Calculated properties

With r²SCAN+SOC, we obtain for orthorhombic HfSi in Cmcm a calculated band gap of 0.00 eV. Calculations on orthorhombic ordered Sc0.5In0.5N in Pmmn with HLE17 yield a calculated band gap of 2.04 eV. Calculations on LiScSn2O6 in R3 (on the lattice of LiAlSn2O6) with ωB97X yield a calculated band gap of 10.01 eV. Experiment gives Si0.5Ge0.5 (alloy, amorphous) an optical gap of 1.45 eV (film, hydrogenated a-Si,Ge:H, about 50 at.% Ge, glow discharge, Tauc plot). With GFN1-xTB (tight binding), we obtain for zinc-blende Si0.5Ge0.5 a calculated band gap of 0.34 eV. Calculations on La2S2Te in Immm with HSE06 yield a calculated band gap of 2.76 eV. Calculations on tetragonal MoNi2Ru2 in I4mm (shear strain of +4.5% between the [001] and [110] directions) with LDA yield a calculated band gap of 0.00 eV. When unstrained BaSi2 (orthorhombic BaSi2 type, Pnma) is measured, the band gap is 1.3 eV (300 K, indirect). With HSE06, we obtain for orthorhombic BaSi2 in Pnma (uniaxial strain ε = -1% along [010]) a calculated band gap of 1.36 eV. Calculations on orthorhombic K2PbSb2 in Ibam with optB86b-vdW (remark: doubtful: the gap is so narrow that the bands may be crossed or inverted) yield a calculated band gap of 0.04 eV. Calculations on monoclinic AgCu7S4 in Cm with r²SCAN+D3(BJ) yield a calculated band gap of 0.00 eV. With PBEsol+SOC, we obtain for orthorhombic IrMnNiPt in Pmmm a calculated band gap of 0.00 eV. As measured, unstrained FeGe2 (I4/mcm) has a band gap of 0 eV (metallic, no gap). With LAK, we obtain for FeGe2 in I4/mcm (+2.4% biaxial strain in the (110) plane) a calculated band gap of 0.00 eV. Calculations on rhombohedral ordered Cd0.25Zn0.75S0.75Se0.25 in R3m with PBEsol yield a calculated band gap of 1.29 eV. Measurements on In2O3 (cubic, Ia-3) find a band gap of 2.8 eV. With r²SCAN+D3(BJ)-ATM, we obtain for monoclinic In2O3 in C2/m a calculated band gap of 1.19 eV. With r²SCAN, we obtain for rhombohedral AlZn in R-3m a calculated band gap of 0.00 eV. Calculations on hexagonal BiCuSn in P6_3mc with r²SCAN-L yield a calculated band gap of 0.00 eV. With HSEsol, we obtain for orthorhombic AuCaLaPd in Amm2 (in the CaLaPdCu lattice) a calculated band gap of 0.00 eV.